Within r2SCAN, Hf3Si2 (space group P4/mbm) is found to have a frequency of the lowest Γ-point optical mode (negative values denote imaginary frequencies) of 99.69 1/cm. Within PBEsol+DMFT, FeRhCu4 (space group Amm2) is found to have a long-time d-shell moment in the paramagnet (maximum over sites) of 2.533 μB and a maximum equal-time d-shell moment of 2.720 μB. LaAg2GeSi (space group I4mm) (ε_biax = +2.4% in the (001) plane, all other strains zero) was studied in r2SCAN (remark: without LO-TO splitting), where its highest-frequency Γ mode without LO–TO splitting equals 328 1/cm. Within r2SCAN, LiHfIrSn (space group F-43m) is found to have a theoretical Eg of 1.98 eV. HgGeS (space group P3m1) (-2.4% isotropic strain within the (0001) plane) was studied in rVV10, where its E_strain equals 4.937 meV/atom and its average in-plane stress (tensile positive) equals -1.344 GPa. In experiments on unstrained InAs (F-43m), the highest zone-centre phonon is 215 cm⁻¹ (polycrystal, far-infrared reflectivity). Within HISS, rock salt InAs (+1% isotropic strain within the (001) plane) (remark: without LO-TO splitting) is found to have a highest-frequency Γ mode without LO–TO splitting of 122 1/cm. Within WC, CoZn3 (space group I4/mmm) is found to have a theoretical Eg of 0.00 eV. Ba2Ga2TaNbO10 (space group P-1) (+1.2% biaxial strain in the (001) plane) was studied in r2SCAN, where its atomic volume equals 14.5 Å³/atom.